formula  symmetry  system  functional  result  expt.
yttrium aluminum nitride (YAl2N3)  P-3m1, no. 164  -  PBE  lattice constant a 3.110 Å; lattice constant c 7.559 Å; density 4.849 g/cm³; mean distance to the nearest neighbour 2.157 Å; shortest distance between two atoms 2.117 Å  -
In4GaP5  Imm2  Se substituting for P (next to 4 In), 10% Se  r²SCAN  lattice constant a 4.143 Å; lattice constant b 20.84 Å; lattice constant c 5.845 Å; mean distance from the doped site to its 4 nearest neighbours 2.723 Å; change in volume per atom 2.746 %  -
lead germanide (PbGe7)  P3m1, no. 156  -  PBEsol  lattice constant a 4.106 Å; lattice constant c 13.64 Å  -
orthorhombic PtSi  -  Al substituting for Si, 6.25% Al  r²SCAN  lattice constant a 5.603 Å; lattice constant b 3.614 Å; lattice constant c 5.966 Å; mean distance from the doped site to its 8 nearest neighbours 2.641 Å; change in volume per atom 0.046 %  -
HfZrO4  I-4m2  -  PBE  lattice constant a 4.027 Å; lattice constant c 10.69 Å; density 6.393 g/cm³; mean distance to the nearest neighbour 2.079 Å; shortest distance between two atoms 2.076 Å  -
ScGaAlInO6  R3, no. 146  Cd substituting for Al, 1 in 4  LDA  lattice constant a 5.160 Å; lattice constant c 13.76 Å; mean distance from the doped site to its 6 nearest neighbours 2.179 Å; change in volume per atom 3.010 %  -
PdTeSe  P3m1  P substituting for Se, 25% P  PBEsol  lattice constant a 3.891 Å; lattice constant c 4.790 Å; mean distance from the doped site to its 3 nearest neighbours 2.465 Å; change in volume per atom -2.601 %  -
Ba2Cu2PSb  P-6m2, no. 187  Sn substituting for Sb, 1 in 4  PBEsol  lattice constant a 4.351 Å; lattice constant c 9.416 Å; mean distance from the doped site to its 3 nearest neighbours 2.516 Å; change in volume per atom 0.477 %  -
In6GaAlN8  P3m1  -  LDA  lattice constant a 6.794 Å; lattice constant c 5.513 Å  -
NiPt  P-6m2  -  PBEsol  lattice constant a 2.685 Å; lattice constant c 4.183 Å; density 16.14 g/cm³; mean distance to the nearest neighbour 2.603 Å; shortest distance between two atoms 2.603 Å  -
Ga4PAs2Sb  P3m1, no. 156  -  PBE  lattice constant a 4.092 Å; lattice constant c 13.51 Å  -
epsilon-Ag3Sn  Pmmn, no. 59  In substituting for Sn, 25% In  PBE  lattice constant a 4.840 Å; lattice constant b 6.068 Å; lattice constant c 5.255 Å; mean distance from the doped site to its 12 nearest neighbours 3.007 Å; change in volume per atom -0.683 %  -
Na5AuO2S  P4/mmm, no. 123  Zn substituting for Au, 1 in 4  PBE  lattice constant a 4.595 Å; lattice constant c 8.570 Å; mean distance from the doped site to its 2 nearest neighbours 1.841 Å; change in volume per atom -0.044 %  -
Hf2Ti5IrSi8  Pm  -  PBEsol  lattice constant a 6.400 Å; lattice constant b 3.722 Å; lattice constant c 10.00 Å  -
PdPtSbBi  P3m1, no. 156  -  PBE  lattice constant a 4.273 Å; lattice constant c 5.664 Å  -
indium gallium aluminum nitride (InGaAl3N5)  R3m, no. 160  Pb substituting for In, 1 in 4  PBE  lattice constant a 3.218 Å; lattice constant c 40.17 Å; mean distance from the doped site to its 4 nearest neighbours 2.243 Å; change in volume per atom 1.086 %  -
Th2S3-type Ti2O3  Pnma, no. 62  -  PBEsol  lattice constant a 7.783 Å; lattice constant b 2.820 Å; lattice constant c 8.082 Å; density 5.381 g/cm³; mean distance to the nearest neighbour 2.033 Å; shortest distance between two atoms 1.988 Å  a = 7.825, b = 2.851, c = 8.097 Å (powder, X-ray diffraction, on the paper's own axes); Ti2O3 (R-3c): density 4.53 g/cm³ (298 K)
In4P3As  I-42m, no. 121  Te substituting for P (site 1 of 2), 1 in 12  r²SCAN  lattice constant a 6.015 Å; lattice constant c 12.03 Å; mean distance from the doped site to its 4 nearest neighbours 2.871 Å; change in volume per atom 3.109 %  -
indium aluminum nitride (InAlN2)  P3m1, no. 156  -  LDA  lattice constant a 3.277 Å; lattice constant c 5.402 Å; density 5.614 g/cm³; mean distance to the nearest neighbour 1.938 Å; mean distance from Al to its 4 nearest neighbours 1.940 Å  -
cobalt nickel silicide (Co2NiSi6)  P-3m1, no. 164  Fe substituting for Co, 12.5% Fe  PBEsol  lattice constant a 3.761 Å; lattice constant c 9.269 Å; mean distance from the doped site to its 8 nearest neighbours 2.292 Å; change in volume per atom 0.156 %  -
W3MoS4Se4  P3m1, no. 156  As substituting for S (site 3 of 4), 1 in 12  PBE+D3(BJ)  lattice constant a 3.225 Å; lattice constant c 24.72 Å; mean distance from the doped site to its 3 nearest neighbours 2.538 Å; change in volume per atom -0.104 %  -
gallium aluminum sulfide (GaAlS3)  Cm, no. 8  -  PBEsol  lattice constant a 15.30 Å; lattice constant b 3.624 Å; lattice constant c 7.003 Å; density 3.386 g/cm³; mean distance to the nearest neighbour 2.305 Å; β of the conventional cell 103.0 °  -
barium silicide (BaSi2)  P6/mmm, no. 191  -  LDA  lattice constant a 4.058 Å; lattice constant c 4.976 Å; density 4.527 g/cm³; mean distance to the nearest neighbour 2.701 Å; shortest distance between two atoms 2.343 Å  a = 4.39, c = 4.83 Å (diffraction); BaSi2 (orthorhombic BaSi2 type, Pnma): density 3.54 g/cm³
indium gallium aluminum antimonide (In2GaAlSb4)  P-4m2, no. 115  Ge substituting for Ga, 1 in 4  PBEsol  lattice constant a 4.496 Å; lattice constant c 12.64 Å; mean distance from the doped site to its 4 nearest neighbours 2.724 Å; change in volume per atom 0.803 %  -
gallium indium oxide (GaIn3O6)  R3, no. 146  -  PBEsol  lattice constant a 5.392 Å; lattice constant c 14.23 Å  -
NbTiS4  Pmn21  -  r²SCAN  lattice constant a 3.389 Å; lattice constant b 11.19 Å; lattice constant c 6.156 Å; density 3.828 g/cm³; mean distance to the nearest neighbour 2.402 Å; mean distance from Ti to its 6 nearest neighbours 2.421 Å  -
In3NAs2  P3m1, no. 156  -  LDA  lattice constant a 3.990 Å; lattice constant c 10.00 Å  -
rhombohedral Ni3S2  -  -  PBE  lattice constant a 5.725 Å; lattice constant c 7.132 Å; density 5.911 g/cm³; mean distance to the nearest neighbour 2.255 Å; shortest distance between two atoms 2.255 Å  a = 5.73, c = 7.13 Å (heazlewoodite), density 5.87 g/cm³
barium copper phosphide (BaCuP)  P63/mmc, no. 194  S substituting for P, 1 in 8  r²SCAN  lattice constant a 4.179 Å; lattice constant c 9.255 Å; mean distance from the doped site to its 3 nearest neighbours 2.627 Å; change in volume per atom 0.050 %  -
PNbS4  I-4, no. 82  -  PBEsol  lattice constant a 5.588 Å; lattice constant c 9.458 Å; density 2.835 g/cm³; mean distance to the nearest neighbour 2.165 Å; shortest distance between two atoms 2.135 Å  -
InGa3Se3S  P3m1, no. 156  Cl substituting for Se (site 3 of 3), 8.33% Cl  PBE+D3(BJ)  lattice constant a 3.801 Å; lattice constant c 16.01 Å; mean distance from the doped site to its 3 nearest neighbours 2.607 Å; change in volume per atom 0.285 %  -
scandium aluminum nitride (Sc5Al2N7)  R-3m, no. 166  O substituting for N (site 3 of 4), 4.76% O  PBE  lattice constant a 3.112 Å; lattice constant c 53.18 Å; mean distance from the doped site to its 6 nearest neighbours 2.248 Å; change in volume per atom -0.105 %  -